Simulation summary

ordered Sn0.25Ge0.75Te [R-3m, no. 166] / PET-OMat-S (machine-learned potential) / E_form -0.13 eV/atom
SnTiS4 [Imma, no. 74], +1% [010] uniaxial strain / DFT-LDA / computed band gap 0.00 eV
Re2YSiC [Cmcm, no. 63] / PET-MAD-S 1.6 (machine-learned potential) / volume per atom 15.5 Å^3/atom
Tl6SeO6 [R-3] / mBJ / reciprocal of the direction-averaged inverse hole effective mass 1.319 m₀
rutile TiO2 [P42/mnm, no. 136], -3% biaxial strain parallel to (001) / r2SCAN meta-GGA / CBM effective mass 0.89 m₀ [lab value: unstrained TiO2 (anatase, I41/amd): electron mass = 1 m_e (smallest effective mass, slightly oxygen-deficient)]
Ru2B3 [P63/mmc, no. 194] / DFT (PBE) / volume per atom 9.4 Å^3/atom [lab value: volume = 9.36 Å³/atom (diffraction)]
Li3Mn2FeO6 [C2/m] / PBE+U / lattice constant a 12.61 Å / unit cell dimension b 3.056 Å / lattice parameter c 6.063 Å / lattice angle β of the conventional cell 104.3 °
rocksalt RbI / HSE06 hybrid DFT / computed E_g (direct) 4.696 eV [lab value: band gap = 6.0 eV (rocksalt, 80 K, direct, Γ15(3/2)-Γ1 interband threshold, optical absorption)]
Na2MoO3 [C2/m] / PET-OMat-S (machine-learned potential) (remark: doubtful: it relaxed to a cell whose proportions differ from the given one's by over 8%) / volume per atom 12.2 Å^3/atom
CdPb3Se2Te2 [R3m, no. 160], shear strain of +2.25% between the [11-20] and [1-100] directions / DFT (PBEsol) (remark: doubtful) / CBM effective mass 0.18 m₀
TaSnS2Se2 [P3m1] / rev-vdW-DF2 (remark: doubtful: it includes the strain energy of another functional's geometry) / E_form -0.49 eV/atom
CaNiCl5 [C2/c] / PET-OMat-S (machine-learned potential) / bulk modulus B_0 27 GPa